Simulation summary

Within r2SCAN, Ga2Al3P4As in Imm2 is found to have a formation energy per atom of -0.63 eV/atom.
ordered W₀.₂₅Mo₀.₇₅S₂ in Imm2, #44 was studied in rSCAN (remark: doubtful: it includes the strain energy of another functional's geometry), where its formation energy per atom equals -0.97 eV/atom.
HgP₂ in P2₁/c, #14 was studied in rev-vdW-DF2 (remark: doubtful: it includes the strain energy of another functional's geometry), where its formation energy per atom equals 0.09 eV/atom.
As₅K₃O₉ in P31m, #157 was studied in PBEsol, where its formation energy per atom equals -1.47 eV/atom.
CoCuGd₄O₈ in Cmmm, #65 was studied in PBE+U, where its formation energy per atom equals -2.90 eV/atom.
AsIn₃Sb₂ in I4̄m2, #119 was studied in PBE (remark: doubtful: it includes the strain energy of another functional's geometry), where its formation energy per atom equals -0.15 eV/atom.
Within PBE, AlBiLa₂O₆ in P4/mmm, #123 is found to have a formation energy per atom of -2.30 eV/atom.
A two-dimensional crystal of MoReS₄ was studied in PBE, where its formation energy per atom equals -0.58 eV/atom.
Within PBEsol, ordered Zr₀.₅Ti₀.₅Si₂ in F222, #22 (remark: doubtful: it includes the strain energy of another functional's geometry) is found to have a formation energy per atom of -0.63 eV/atom.
Within LDA, MgCdHg3S5 in Imm2 is found to have a formation energy per atom of -0.66 eV/atom.
CdSeSnTe in Pm, #6 was studied in rVV10, where its formation energy per atom equals -0.36 eV/atom.
Within PET-OMat-S (machine-learned potential), In2AlSb3 in C222 is found to have a formation energy per atom of -0.12 eV/atom.
zinc blende Si₀.₅Ge₀.₅ in F4̄3m, #216 was studied in PBEsol+SOC, where its formation energy per atom equals 0.03 eV/atom.
Within PBEsol, huntite-type B₄O₁₂Sc₃Y is found to have a formation energy per atom of -3.12 eV/atom.
Within SCAN, strontium gallium tantalate in C2/m, #12 (remark: doubtful: it includes the strain energy of another functional's geometry) is found to have a formation energy per atom of -3.08 eV/atom.
NaAuClBr in R3m was studied in r2SCAN, where its formation energy per atom equals -0.95 eV/atom.
Within r2SCAN, RuTaW in P3m1, #156 (remark: doubtful: it includes the strain energy of another functional's geometry) is found to have a formation energy per atom of 0.18 eV/atom.
olivine lithium ferrophosphate was studied in PBEsol, where its formation energy per atom equals -2.00 eV/atom. Measurements on it find a formation enthalpy of -1616 kJ/mol (high-temperature drop calorimetry).
Within MACE-MPA-0 (machine-learned potential), AlGaNSb in R3m, #160 (remark: doubtful: it relaxed to a cell whose proportions differ from the given one's by over 8%) is found to have a formation energy per atom of -0.09 eV/atom.
ZrTaNb2N4 in P3m1 was studied in SevenNet-l3i5 (machine-learned potential), where its formation energy per atom equals -1.25 eV/atom.
Ga3Al2N3Bi2 in R3m was studied in WC (remark: doubtful: it includes the strain energy of another functional's geometry), where its formation energy per atom equals -0.28 eV/atom.
ZrTiS4 in P4/nbm (started as P4/nbm) was studied in PBE, where its formation energy per atom equals -1.19 eV/atom.
ordered Nb₀.₅Ta₀.₅Si in Pmmm, #47 was studied in PET-OMat-S (machine-learned potential), where its formation energy per atom equals -0.26 eV/atom.
CCrTi in R3m, #160 was studied in MACE-MPA-0 (machine-learned potential), where its formation energy per atom equals -0.36 eV/atom.
Sb4NI in P3m1 was studied in SevenNet-l3i5 (machine-learned potential) (remark: doubtful: it includes the strain energy of another functional's geometry), where its formation energy per atom equals 0.35 eV/atom.
Co3Sn2S2 in R-3m (spins ferromagnetic) was studied in PBEsol, where its formation energy per atom equals -0.46 eV/atom.
MgO₆Sn₅ in Pm, #6 was studied in PBE+D3(BJ), where its formation energy per atom equals -1.42 eV/atom.
Within vdW-DF2, ordered Sn₀.₁₂₅Ge₀.₈₇₅ in P3m1, #156 is found to have a formation energy per atom of 0.04 eV/atom.
Within PBEsol, KLaSe₆Ti₂ in P4/mmm, #123 is found to have a formation energy per atom of -1.23 eV/atom.
Br₂CuNa in R3̄m, #166 was studied in r2SCAN, where its formation energy per atom equals -1.06 eV/atom.
Ag₃Cu₃In₂ in Pmm2, #25 was studied in AM05, where its formation energy per atom equals 0.05 eV/atom.
Within SevenNet-l3i5 (machine-learned potential), AgBaLaO₆Te in F4̄3m, #216 is found to have a formation energy per atom of -1.80 eV/atom.